At the r2SCAN meta-GGA level, Ag2Cu3Al8 (space group Cmmm) shows a N(E) within ~0.4 eV of EF of 0.242 states/eV per atom.
At the optB86b-vdW level, Zn replacing Cu (Zn_Cu) in CuOSeY (space group P4/nmm) (1 out of 8) shows a theoretical maximum gap around the Fermi energy of 0.997 eV and a theoretical electronic gap between occupied and empty levels of 0.000 eV. In the lab, undoped CuOSeY (P4/nmm) shows an optical gap of 2.58 eV (polycrystal, bulk sample).
At the MS-B86bl level, Al substituting for Fe (site 2 of 3) in Fe5Pt4Ni7 (space group Pmmm) (20% Al) shows a N(E) within ~0.4 eV of EF of 0.641 states/eV per atom, a spin polarization around the Fermi energy of -52.64 %, a total spin moment per cell of 18.8 μ_B and a largest single-site spin moment (m_max) of 3.242 μ_B.
According to DFT (PBEsol), Na substituting for Sc in thortveitite-type Sc2Si2O7 (1 in 6) (remark: doubtful: the cell isn't fully relaxed) has a substitution energy of 8.96 eV.
According to DFT (PBEsol), the (110) surface plane of C2HfN2Ti3 (space group P4mm) (4.4 Å thick) has a theoretical Eg of 0.00 eV.
At the r2SCAN+D3(BJ) level, S4Se2TiZr2 (space group Cm) shows a reciprocal of the direction-averaged inverse hole effective mass of 0.303 m_0.
According to PET-OMAD-S+D3(BJ) (machine-learned potential), a neutral Hf-site vacancy (V_Hf) (next to 6 Se) in Hf2Se3Te (space group Cm) (36-site supercell, all Δμ = 0 relative to the elemental phases) has a formation energy E_f of 5.89 eV.
According to r2SCAN meta-GGA, Co2Cu2Ni3 (space group Cm) has a N(E) within ~0.4 eV of EF of 0.871 states/eV per atom, a spin polarization around the Fermi energy of -66.19 %, a largest single-site spin moment (m_max) of 2.010 μ_B and a ΔH_mix relative to Co5Cu2 (C2/m) and Ni5Cu2 (C2/m) of -4.029 meV/atom.
At the rVV10 level, Mo2SSe2Te (space group P-6m2) shows a theoretical electronic gap between occupied and empty levels of 0.108 eV.
At the HISS level, the (110) surface of RuIr8 (space group I4/mmm) (5.7 Å film) (remark: doubtful) shows a N(E) within ~0.2 eV of EF of 0.888 states/eV per atom.
According to r2SCAN meta-GGA, the (110) surface of Co3Cu2Al8 (space group Cmmm) (13.1 Å film) has a γ_surf of 1.55 J/m².
At the HSE06 hybrid DFT level, a neutral Si-site vacancy (V_Si) (site 1 of 2) in dimagnesium silicide (Mg2Si) (space group P-62m) (supercell of 54 atoms) shows a N(E) within ~0.4 eV of EF of 0.169 states/eV per atom.
According to DFT (PBEsol), In replacing Si (In_Si) in Ag3F7Si (space group Cm) (1 out of 4) has a total spin moment per cell of 0.999 μ_B and a largest single-site spin moment (m_max) of 0.136 μ_B.
At the HSE06 hybrid DFT level, the (110) surface plane of BeCdSe2 (space group I-42d) (6.0 Å thick) shows a γ_surf of 0.40 J/m².
According to r2SCAN+D3(BJ)-ATM, the (100) surface plane of As3Pd4Sr2 (space group I-4m2) (6.4 Å thick) (remark: doubtful) has a N(E) within ~0.2 eV of EF of 0.461 states/eV per atom.
At the BEEF-vdW level, the (001) surface plane of CuMo5Nb6 (space group Immm) (20.2 Å thick) shows a work function of 4.88 eV.
According to r2SCAN meta-GGA, a (11-20) slab of Ge2Mg4PdPt (thickness ≈ 9 Å, Cd substituted for the outermost Mg) has a work function of 4.38 eV.
At the DFT (PBEsol) level, chalcopyrite copper indium disulfide (space group I-42d) shows a theoretical electronic gap between occupied and empty levels of 0.000 eV and a theoretical maximum gap around the Fermi energy of 0.201 eV. Experiment gives it a band gap of 1.5 eV (optical absorption and thermoreflectance).
According to r2SCAN meta-GGA, the (10-10) surface of ScPdP (space group P-62m) (11.3 Å film) has a γ_surf of 1.78 J/m².
According to HSE06 hybrid DFT, the (100) surface plane of zinc orthosilicate (Zn2SiO4) (space group I-42m) (4.7 Å thick) has an electron affinity χ of 4.36 eV.
According to OFR2, Hf2ZrN2 (space group R3m) has a N(E) within ~0.4 eV of EF of 0.604 states/eV per atom.
According to r2SCAN meta-GGA, the (101) surface plane of Al2Co3Nb (space group P4/mmm) (10.6 Å thick) has an average nearest-neighbor distance ⟨dNN⟩ of 2.431 Å, a film thickness measured between the outermost atomic centers of 9.689 Å and a smallest interatomic separation of 2.378 Å.
At the r2SCAN meta-GGA level, a neutral Si-site vacancy (V_Si) (site 6 of 9) in Ge2Si9Sn5 (space group P1) (supercell of 32 atoms) shows a mean outward displacement of first-shell atoms from the defect site of -0.223 Å and a maximum atomic displacement in the host lattice of 0.731 Å.
According to HSE06 hybrid DFT, BaCd2Cr4O16Sr (space group P-4m2) has a theoretical Eg of 3.72 eV.
At the HSE06 hybrid DFT level, neutral antisite Ru on the vanadium sublattice (Ru_V) in Ru3Si2V (space group P4/mmm) (supercell of 24 atoms) shows a N(E) within ~0.4 eV of EF of 0.195 states/eV per atom, a spin polarization around the Fermi energy of 7.96 %, a total spin moment per cell of 1.804 μ_B and a largest single-site spin moment (m_max) of 1.302 μ_B.
According to r2SCAN meta-GGA, a neutral C interstitial (C_i) in Al3GaGe2W3 (space group C2) (supercell of 27 atoms) has a maximum atomic displacement in the host lattice of 0.169 Å.
According to DFT-LDA, Au replacing Co (Au_Co) (12-fold site) in Co7Ge3Si3Ti4 (space group R3m) (1 out of 14) has a N(E) within ~0.4 eV of EF of 0.831 states/eV per atom.
At the vdW-DF3-opt1 level, Au replacing Cu (Au_Cu) in delafossite CuO2Y (space group R-3m) (1 out of 7) shows a substitution energy of 0.62 eV.
According to TM, S2Se4Zr3 (space group C2/m) (remark: doubtful: it includes the strain energy of another functional's geometry) has a formation energy from the elements of -1.48 eV atom⁻¹.
At the HISS+SOC level, the (100) surface plane of CdCs2GeTe4 (space group I-42m) (18.0 Å thick) shows a theoretical Eg of 1.75 eV.
At the DFT (PBEsol) level, AlCoTi (space group I4mm) shows a bulk elastic modulus of 155 GPa.
At the optB88-vdW level, BiMg5Y6 (space group Immm) shows a N(E) within ~0.4 eV of EF of 0.839 states/eV per atom.